Simulation summary

NiRuGe₂ (Pmn2₁, orthorhombic), pressurized to 10 GPa / DFT (r2SCAN) / cell parameter a: 3.091 Å / lattice constant b: 5.533 Å / length of lattice vector c: 6.269 Å / calculated density: 9.449 g/cm³ / mean NN distance: 2.370 Å / shortest Ni–neighbor distance in the first coordination shell: 2.381 Å
Pt₂S₂SeTe (Cm, monoclinic), uniaxial [010] strain of -2% / PBE+D3(BJ) / cell parameter a: 11.70 Å / lattice constant b: 3.673 Å / length of lattice vector c: 11.89 Å / calculated density: 9.317 g/cm³ / mean NN distance: 2.470 Å / shortest S–neighbor distance in the first coordination shell: 2.393 Å
TiZrO₄ (Cmmm, orthorhombic), biaxial ε_∥ = -1.6%, (100) plane / DFT-PBE / cell parameter a: 6.758 Å / lattice constant b: 6.671 Å / length of lattice vector c: 3.083 Å / calculated density: 4.853 g/cm³ / mean NN distance: 1.998 Å / shortest Ti–neighbor distance in the first coordination shell: 1.980 Å [measured: unstrained TiZrO4 (orthorhombic, Pbcn): density = 5.15 g/cm³ (theoretical density from unit cell)]
Ti₂LaCaO₆ (Fm3̄m, cubic) / DFT-PBE / cell parameter a: 7.840 Å / calculated density: 5.110 g/cm³ / mean NN distance: 2.122 Å
GeSe, sheet, -1% uniaxial strain in its plane, at right angles to a shortest lattice vector / DFT-PBEsol / cell parameter a: 3.958 Å / lattice constant b: 4.010 Å / mean NN distance: 2.505 Å / distance between the outermost atomic planes: 2.660 Å / shortest Se–neighbor distance in the first coordination shell: 2.505 Å / longest Se bond length in the first coordination shell: 2.679 Å
Hg₂SSe (P3m1, trigonal) / DFT-PBEsol / cell parameter a: 4.252 Å / length of lattice vector c: 6.963 Å / calculated density: 7.803 g/cm³ / mean NN distance: 2.579 Å
Fe₃Mn (P4/mmm, tetragonal), biaxial ε_∥ = +2%, (110) plane / DFT-PBE / cell parameter a: 4.016 Å / length of lattice vector c: 2.858 Å / calculated density: 8.021 g/cm³ / mean NN distance: 2.465 Å / shortest Fe–neighbor distance in the first coordination shell: 2.465 Å / longest Fe bond length in the first coordination shell: 2.465 Å
AlGaMn₂ (Pmmm, orthorhombic), spin polarisation off / DFT-PBE / cell parameter a: 2.939 Å / lattice constant b: 2.939 Å / calculated density: 6.868 g/cm³ / mean NN distance: 2.524 Å
Sn₂ReMoS₈ (P3m1, trigonal), biaxial ε_∥ = +1.5%, (0001) plane / PBE+D3(BJ) / cell parameter a: 3.444 Å / length of lattice vector c: 23.45 Å / calculated density: 5.352 g/cm³ / mean NN distance: 2.513 Å / shortest Re–neighbor distance in the first coordination shell: 2.431 Å / longest Re bond length in the first coordination shell: 2.433 Å
Ca3Mn2O7 (Cmc21), -1.5% uniaxial strain along [001] / DFT (r2SCAN) / cell parameter a: 19.49 Å / lattice constant b: 5.264 Å / length of lattice vector c: 5.175 Å / calculated density: 4.281 g/cm³ / mean NN distance: 1.992 Å / shortest Mn–neighbor distance in the first coordination shell: 1.874 Å [measured: Ca3Mn2O7 (Cmc21): a = 19.418, b = 5.242, c = 5.235 Å (298 K, diffraction, on the paper's own axes)]
NbTa₄N₅ (P6̄m2, hexagonal) / DFT (r2SCAN) / cell parameter a: 2.943 Å / length of lattice vector c: 14.43 Å / calculated density: 13.60 g/cm³ / mean NN distance: 2.227 Å
AlBiO₃ (R3m, rhombohedral), biaxial ε_∥ = -2.4%, (0001) plane / DFT (r2SCAN) / cell parameter a: 5.240 Å / length of lattice vector c: 6.763 Å / calculated density: 8.795 g/cm³ / mean NN distance: 1.929 Å / lattice strain perpendicular to the (0001) planes: 0.679 % [measured: unstrained AlBiO3 (perovskite, R3c): density = 8.201 g/cm³ (from unit-cell volume)]
SnCo₂CaO₆ (R32, rhombohedral), pressurized to 6 GPa / DFT-PBEsol / cell parameter a: 5.229 Å / length of lattice vector c: 12.06 Å / calculated density: 6.502 g/cm³ / mean NN distance: 1.924 Å / shortest Sn–neighbor distance in the first coordination shell: 2.059 Å / longest Sn bond length in the first coordination shell: 2.059 Å
Zn₂MgS₃ (P3m1, trigonal) / DFT-PBEsol / cell parameter a: 3.850 Å / length of lattice vector c: 9.478 Å / calculated density: 3.429 g/cm³ / mean NN distance: 2.337 Å
Mg4SnSiO8 (P3m1), +0.5% uniaxial strain along [0001] / DFT-PBEsol / cell parameter a: 6.016 Å / length of lattice vector c: 5.050 Å / calculated density: 3.903 g/cm³ / mean NN distance: 1.865 Å / shortest Si–neighbor distance in the first coordination shell: 1.656 Å / longest Si bond length in the first coordination shell: 1.665 Å
Y₂Ca₂CAs₂ (P6̄m2, hexagonal) / DFT-PBEsol / cell parameter a: 4.157 Å / length of lattice vector c: 11.76 Å / calculated density: 3.961 g/cm³ / mean NN distance: 2.658 Å / shortest Ca–neighbor distance in the first coordination shell: 2.530 Å / longest Ca bond length in the first coordination shell: 2.530 Å